NaBaP3O9·3H2O (P-1): calculated and measured properties

### Volume
| source | value | notes |
|---|---|---|
| r2SCAN | 11.83 Å³/atom | calculated |
| r²SCAN0 | 11.72 Å³/atom | calculated |
| experiment | 11.88 Å³/atom | diffraction |

### Density
| source | value | notes |
|---|---|---|
| r2SCAN | 2.75 g/cm³ | calculated |
| r²SCAN0 | 2.78 g/cm³ | calculated |
| experiment | 2.771 g/cm³ | single crystal, X-ray density |